Q: What does DFT-PBE give for Mg3CdZn2O6 [P3m1] (remark: without LO-TO splitting)?
A: The highest optical phonon frequency at Γ is 617 cm^-1.

Task: estimate the DFT-PBE result for VTaSiGe [Pmmm].
Answer: enthalpy of formation -0.1 eV/atom

Task: estimate the PET-OMat-S (machine-learned potential) result for CaGe2 [P63mc].
Answer: θD from the mean sound velocity 328.5 K

Q: What does MACE-MPA-0 (machine-learned potential) give for ordered In0.8Al0.2N [R3m]?
A: The lowest optical-branch frequency at the BZ center (negative for an imaginary mode) is 53.79 cm^-1.

Task: estimate the WC result for ordered PbZr0.5Hf0.5O3 [P4/mmm].
Answer: theoretical Eg (direct) 2.261 eV

Q: What does DFT-r2SCAN give for a two-dimensional crystal of GeSb2Te4?
A: The in-plane ⟨Y2D⟩ is 92.76 N/m.

Q: What does DFT-r2SCAN give for RbO3Cl [R3m] (uniaxial strain ε = -0.8% along [1-100])?
A: The theoretical energy band gap is 5.8 eV.

Q: What does DFT-PBEsol give for La2NiZnSb4 [P-4m2] (-2.4% isotropic strain within the (110) plane)?
A: The atomic volume is 23 Å3/atom.

Task: estimate the DFT-PBEsol result for ZrPtGe [F-43m].
Answer: atomic volume 19 Å3/atom
Measurements on ZrPtGe (Pnma) find a volume of 16.91 Å³/atom (295 K, diffraction).

Task: estimate the DFT-PBE result for ilmenite-type LiNbO3 [R-3] (-1.2% isotropic strain within the (0001) plane).
Answer: atomic volume 11 Å3/atom
In experiments on unstrained LiNbO3 (R-3), the volume is 11.26 Å³/atom (diffraction).

Q: What does MACE-MPA-0 (machine-learned potential) give for ordered NiSi0.75Ge0.25 [Pm]?
A: The enthalpy of formation is -0.5 eV/atom.

Task: estimate the PET-OMat-S (machine-learned potential) result for Mg3SeTe2 [Immm].
Answer: GH 33.42 GPa, Young's modulus E in the Hill approximation 81.84 GPa, Hill-averaged Poisson ratio 0.225, longitudinal sound velocity vl (polycrystalline) 4.545 km/s, polycrystalline shear wave velocity 2.709 km/s and θD from the mean sound velocity 306.4 K